- SnGe4 (space group R3m): PBEsol formation enthalpy 0.04 eV/atom
- AgCuCdGeSe2S2 (space group C2): vdW-DF2 mean atomic volume 26.5 Å^3/atom
- SbNO (space group I212121): PBEsol minimum optical phonon frequency ω_min at the Γ point (imaginary modes negative) 138.2 1/cm
- CaCd5As4 (space group P-3m1): LDA formation enthalpy -0.29 eV/atom
- Sn2GeSi9 (space group P3m1), under uniaxial strain of +1.2% in the [0001] direction: r2SCAN minimum optical phonon frequency ω_min at the Γ point (imaginary modes negative) 42.45 1/cm
- Sr2Ca4TeSe5 (space group C2): HSE06 mean atomic volume 28.8 Å^3/atom
- NaTlCu2Te2 (space group P-3m1): r2SCAN directionally averaged lattice thermal conductivity κL at room temperature 0.994 W/(m·K), lattice thermal conductivity perpendicular to the c axis at room temperature 1.339 W/(m·K), c-axis κ_lat at room temperature 0.304 W/(m·K), κl,avg (300 K, no isotope scattering) 0.998 W/(m·K)
- CsPdO6I (space group P312): MACE-MPA-0+D3(BJ) (machine-learned potential) shear modulus (VRH average) 15.29 GPa, Young's modulus (Voigt–Reuss–Hill average) 40.34 GPa, single-crystal elastic constant C11 97.77 GPa, single-crystal elastic constant C12 40.86 GPa, single-crystal elastic constant C13 12.58 GPa, single-crystal elastic constant C33 44.52 GPa
- wurtzite BeTe (space group P6_3mc), at 4 gigapascals: r2SCAN volumetric change -5.817 %
- D022 VAl3 (space group I4/mmm): PBEsol (remark: without LO-TO splitting) highest phonon wavenumber at q = 0 (without LO–TO splitting) 392 1/cm
- AsFCl2 (space group Cm): rVV10 smallest first-neighbour distance of chlorine 2.251 Å, largest Cl–ligand distance in the first coordination shell 2.251 Å
- CaYIr2Ga (space group Imm2), [001], [100] shear strain component = +1.5%: r2SCAN average nearest-neighbor distance 2.713 Å, smallest first-neighbour distance of iridium 2.549 Å, largest Ir–ligand distance in the first coordination shell 3.109 Å
- Sn2CGe (space group R3m): HSE06 density of electronic states g(E) within roughly 0.2 eV on either side of the Fermi level 0.077 states/eV per atom
- V2Mo3 (space group R-3m): MACE-MPA-0 (machine-learned potential) single-crystal elastic constant C44 122.2 GPa, Poisson's ratio (Voigt–Reuss–Hill average) 0.349, longitudinal acoustic velocity (polycrystalline average) 6.812 km/s, transverse elastic wave velocity in the polycrystal 3.277 km/s, ΘD (elastic) 446.4 K
- GeSi2 (space group P-3m1), ε_biax = +1% in the (0001) plane, all other strains zero: WC computed direct band gap 0.930 eV
- GeP2 (space group Pa-3): HSE06 minimum optical phonon frequency ω_min at the Γ point (imaginary modes negative) 94.64 1/cm
- Mg2OsRuO8 (space group P2): r2SCAN+rVV10 formation enthalpy -1.73 eV/atom
- AgAuIn2 (space group Amm2): r2SCAN+SOC density of electronic states g(E) within roughly 0.2 eV on either side of the Fermi level 0.291 states/eV per atom
- chalcopyrite CuGaSe2, at 1 gigapascals: PBEsol (remark: without LO-TO splitting) highest phonon wavenumber at q = 0 (without LO–TO splitting) 249 1/cm; vs experiment: CuGaSe2 (I-42d) at ambient pressure: highest zone-centre phonon = 257 cm⁻¹ (polarised infrared reflectivity)
- Ru2Pt (space group R32): PBEsol+DMFT largest local d moment surviving at long times in the paramagnet 0.171 Bohr magnetons, highest instantaneous on-site magnetic moment of the d electrons 1.603 Bohr magnetons, effective mass enhancement 1.184
- NbGaBr6 (space group R-3): TM formation enthalpy -0.95 eV/atom
- YSF (space group P-6m2), in the YSeF lattice: r2SCAN average nearest-neighbor distance 2.545 Å, average distance from the S site to its 12 nearest neighbors 3.045 Å
- LiSc2TaO6 (space group R3): DD-RSH-CAM+SOC computed direct band gap 7.602 eV
- Cu2AlBSe4 (space group I-4): r2SCAN mean atomic volume 19.2 Å^3/atom